Simulation summary

[mBJ] normal spinel Mg2SnO4 (space group Fd-3m) (remark: doubtful): hole effective mass mh* harmonically averaged over directions = 1.116 m_0
[PBEsol on HSE06 bands + spin-orbit coupling] wurtzite zinc(II) oxide (space group P6_3mc, no. 186): direction-averaged μe at 300 K = 316.6 cm²/(V s), μe in the basal plane at 300 K = 341.9 cm²/(V s), c-axis electron mobility μn (300 K) = 266.2 cm²/(V s); vs experimental value: electron mobility 200 cm²/(V s) (wurtzite, bulk), electron mobility 150 cm²/(V s) (in the basal plane), electron mobility 170 cm²/(V s) (wurtzite, single crystal, along c, 300 K, Hall mobility)
[GW (G0W0@PBE)] AlBAs2 (space group P-4m2, no. 115): computed band-gap energy = 1.26 eV
[PBE] α-tin (space group Fd-3m, no. 227), -1.2% (111) biaxial strain: computed band-gap energy = 0.00 eV; vs experimental value: unstrained Sn (α, Fd-3m): band gap 0.0 eV (0 K)
[MEAM (force field)] bcc vanadium, under 12 GPa pressure: V/N = 13.0 Å³/atom; vs experimental value: V (Im-3m) at ambient pressure: volume 13.86 Å³/atom (diffraction)
[PET-OMAD-S (machine-learned potential)] PbFCl-type BaFCl: bulk modulus B0 = 45 GPa; vs experimental value: bulk modulus 44 GPa (single crystal, 298 K, ultrasonic pulse echo and Brillouin scattering)
[LDA] 4H-elemental silver: V/N = 16.3 Å³/atom; vs experimental value: volume 18.04 Å³/atom (diffraction)
[PET-OMAD-S (machine-learned potential)] Pd (palladium) (space group Fm-3m, no. 225), under 6 GPa pressure: longitudinal wave velocity of the polycrystalline aggregate = 4.706 km/s, speed of sound (shear waves, polycrystal) = 1.802 km/s, Debye temperature from elastic wave velocities = 251.6 K; vs experimental value: Pd (cubic, Fm-3m) at ambient pressure: longitudinal speed of sound 4.64 km/s (0 K); Pd (fcc, Fm-3m) at ambient pressure: transverse speed of sound 1900 m/s, Debye temperature 274 K
[PBEsol] fcc copper, (001)-plane biaxial strain: -2.4%, cell clamped out of plane: ρph(300 K) in the ab plane = 1.470 μΩ·cm, phonon contribution to the c-axis resistivity at 300 K = 1.465 μΩ·cm, λe-ph = 0.108, conduction-electron mean free path at 300 K = 44.58 nm; vs experimental value: unstrained Cu (Fm-3m): resistivity 1.67 μΩ cm (pure copper), electron–phonon coupling constant 0.08 (femtosecond pump-probe reflectivity); unstrained Cu (fcc, Fm-3m): resistivity 1.7 μΩ cm (293 K)
[r2SCAN] hafnium niobium nitride HfNbN2 (space group P-6m2, no. 187), lattice parameters set to HfWN2 values (remark: doubtful): room-temperature resistivity = 36.2 μΩ·cm
[EAM (force field)] PtCuAl3 intermetallic (space group P3m1, no. 156): lowest Γ-point phonon frequency excluding acoustic modes (imaginary reported as negative) = 61.97 cm⁻¹
[PET-OMAD-S (machine-learned potential)] LuNi2 Laves phase (space group Fd-3m, no. 227): bulk modulus B0 = 133 GPa
[PBEsol] lead zinc selenide PbZnSe2 (space group P-4m2, no. 115), lattice parameters set to CdZnSe2 values: lowest Γ-point phonon frequency excluding acoustic modes (imaginary reported as negative) = -46.12 cm⁻¹
[PBEsol] GeC (space group R-3m), +1.2% uniaxial strain along [0001]: hole effective mass mh* harmonically averaged over directions = 0.306 m_0, Voigt–Reuss–Hill shear modulus = 131.4 GPa, VRH Young's modulus = 307.2 GPa, elastic constant C11 = 378.9 GPa, elastic constant C12 = 68.09 GPa
[PBEsol] wurtzite CdTe (space group P63mc), at 6 GPa: V/N = 30.6 Å³/atom; vs experimental value: CdTe (F-43m) at ambient pressure: volume 34.01 Å³/atom (diffraction)
[PBE+D3] ordered CdTe0.75S0.25 (space group Cm, no. 8) (remark: doubtful: it includes the strain energy of another functional's geometry): ΔH_mix relative to CdS (P63mc) and CdTe (P63mc) = 30.01 meV per atom
[PBEsol] rock-salt PbTe (space group Fm-3m) (remark: without LO-TO splitting): highest phonon wavenumber at q = 0 (without LO–TO splitting) = 45 cm⁻¹; vs experimental value: highest zone-centre phonon 31.46 cm⁻¹ (rocksalt, 296 K, inelastic neutron scattering)
[r2SCAN] TaRhRu2 intermetallic (space group P4/mmm, no. 123): E_f = -0.36 eV/atom
[PET-OMAD-S (machine-learned potential)] LiH (space group Fm-3m): bulk modulus B0 = 37 GPa; vs experimental value: bulk modulus 33.6 GPa (polycrystal, 298 K, isothermal, 7Li isotope, Murnaghan fit, static compression)
[r2SCAN] NiCuAl2 intermetallic (space group P4/mmm, no. 123): density of states within about 0.2 eV of the Fermi energy = 0.217 states/eV per atom, mean magnitude of the group velocity on the Fermi surface = 9.018 10⁵ m/s, Voigt–Reuss–Hill shear modulus = 76.40 GPa, VRH Young's modulus = 197.0 GPa, elastic constant C11 = 208.8 GPa, elastic constant C12 = 130.7 GPa
[LDA] D022 NbPd3: E_f = -0.48 eV/atom
[PBEsol] ZnHg3Te4 (space group P-43m): V/N = 32.8 Å³/atom
[r2SCAN] Ti (titanium) (space group P6/mmm, no. 191): density of states within about 0.2 eV of the Fermi energy = 0.803 states/eV per atom, mean magnitude of the group velocity on the Fermi surface = 2.252 10⁵ m/s, isotropically averaged Drude plasma energy = 2.692 eV, unscreened plasma energy in the basal plane = 2.649 eV, Drude plasma energy ħω_p along the c axis = 2.775 eV, ⟨ρλ⟩ (orientational average) = 20.00 10⁻¹⁶ Ω m²; vs experimental value: Ti (P63/mmc): plasma energy 2.52 eV (Drude fit by eye to infrared optical constants)
[PBEsol] lithium magnesium zinc arsenide Li2MgZnAs2 (space group P-4m2, no. 115): Voigt–Reuss–Hill shear modulus = 39.76 GPa, VRH Young's modulus = 95.79 GPa, highest zone-center phonon frequency of the computed cell = 406.9 cm⁻¹, ΔH_mix relative to LiZnAs (F-43m) and LiMgAs (F-43m) = 16.80 meV per atom, νH = 0.205, longitudinal wave velocity of the polycrystalline aggregate = 5.271 km/s
[SevenNet-l3i5 (machine-learned potential)] anti-NiAs-type niobium mononitride: E_f = -1.07 eV/atom; vs experimental value: NbN (ε, hexagonal, P63/mmc): formation enthalpy -234 kJ/mol
[vdW-DF-cx] MgO (space group Fm-3m), -1.5% biaxial strain in the (001) plane: strain-induced change in total energy = 4.559 meV per atom, avg. in-plane stress (+ = tension) = -5.488 GPa
[AM05] NiAgCu2 intermetallic (space group P4/mmm, no. 123) (remark: without LO-TO splitting): highest phonon wavenumber at q = 0 (without LO–TO splitting) = 259 cm⁻¹
[PBEsol] cuprite (copper(I) oxide), +0.5% uniaxial deformation along [001]: V/N = 12.6 Å³/atom; vs experimental value: unstrained Cu2O (Pn-3m): volume 12.96 Å³/atom (diffraction)
[PBE] KI (space group Fm-3m): Voigt–Reuss–Hill shear modulus = 5.66 GPa, VRH Young's modulus = 14.41 GPa, elastic constant C11 = 24.17 GPa, elastic constant C12 = 3.87 GPa, elastic constant C44 = 3.74 GPa; vs experimental value: shear modulus 5.97 GPa (rock salt, single crystal, 295 K, Hill average of single-crystal constants, ultrasonic pulse), Young's modulus 14 GPa, C11 27.4 GPa (cubic, single crystal, 298 K), C12 4.5 GPa (NaCl type, single crystal, 298 K), C44 3.7 GPa (cubic, single crystal, 298 K)
[PBEsol] quartz (silicon dioxide) (space group P3_121, no. 152), +3.6% uniaxial deformation along [0001] (remark: without LO-TO splitting): highest phonon wavenumber at q = 0 (without LO–TO splitting) = 1152 cm⁻¹; vs experimental value: unstrained SiO2 (P3221): highest zone-centre phonon 1157 cm⁻¹ (1.5 K, infrared reflectivity fit)
[PBEsol] B2 YZn, +3% uniaxial deformation along [001] (remark: without LO-TO splitting): highest phonon wavenumber at q = 0 (without LO–TO splitting) = 146 cm⁻¹
[MACE-MPA-0 (machine-learned potential)] NiCuIn intermetallic (space group I4mm, no. 107): elastic constant C44 = 58.99 GPa, νH = 0.389